Calculated properties

crystal; symmetry; system; theory; remark; theoretical energy gap [eV]; experimental value
IrSiP; Pmn21; +1.5% biaxial strain in the (010) plane, other dimensions held; GGA-PBEsol; -; 0.0; -
Na2AgAuS2; P-6m2; -; HSE12s; -; 0.0; -
NaCuSe; Cmme; +2% biaxial strain in the (001) plane, other dimensions held; WC; -; 1.6; -
potassium monouranate; Cmmm; -; HSE; -; 4.0; -
dinickel nitride; Pbcn; -; DFT-LDA; -; 0.0; -
ordered Cd0.5Zn0.5Se0.75Te0.25; C2; +1% biaxial strain in the (001) plane; HSE; -; 1.6; -
Fe3Pd3Pt2Ni2; Pm; +3.6% shear strain between [100] and [010]; GGA-PBEsol; -; 0.0; -
AgCd2InSe4; Cm; -; GGA-PBEsol; -; 0.0; -
spinel GeFe2O4; -; -1% biaxial strain in the (111) plane; GGA-PBEsol; -; 0.0; unstrained GeFe2O4 (spinel, Fd-3m): optical gap = 2.3 eV (single crystal, approximate, optical absorption edge)
C6N6Te3; P21/m; -; HSE06+D3(BJ); -; 0.7; -
ordered Hf0.5Ti0.5S0.5SeTe0.5; Pm; +4.5% shear strain between [001] and [010]; HSE06+D3(BJ); doubtful: the cells may differ in a second way, such as a distortion that only some of them made, so their differences needn't come from the stated change; 0.3; -
Rh4Pt; R-3m; -; rMS-RPBEl; -; 0.0; -
ilmenite cadmium metatitanate; -; -; sX-LDA; -; 4.7; CdTiO3 (R-3): band gap = 4.03 eV (film, 174.85 nm, UV-Vis transmission)
ordered Sn0.5Si0.5O2; Pmmm; -; PBE0; -; 4.3; -
MgSc4Al5; P4/mmm; +1.5% biaxial strain in the (001) plane; mBEEF; -; 0.0; -
K3ScH2F4; C2/m; -; B3PW91; -; 5.7; -
AuZnI3; C2/m; on the lattice of InZnI3; evGW0@r²SCAN; doubtful: a control may not isolate what it is meant to, or may not be quite as described; 4.0; -
strontium cobalt tungstate; Fm-3m; on the lattice of Ba2CoWO6; GGA-PBEsol; -; 0.0; -
TaNb2Mo3; P2/m; -1.5% biaxial strain in the (001) plane, other dimensions held; rMS-RPBEl; -; 0.0; -
Sc5CuSe6S2; R3m; -; r²SCAN; -; 1.2; -
Ba3Bi2O7; I4/mmm; +3% biaxial strain in the (001) plane; SCAN+rVV10; -; 0.0; -
HfRu2Cu; P4/mmm; at 12 GPa; r²SCAN; -; 0.0; -
C7H3ClN2O2; P-1; at 3 GPa; HSE06+D3(BJ); -; 3.5; -
ordered Zr0.5Ti0.5PdCuAl; P-4m2; +2.25% uniaxial strain along [001]; HSE12s; -; 0.0; -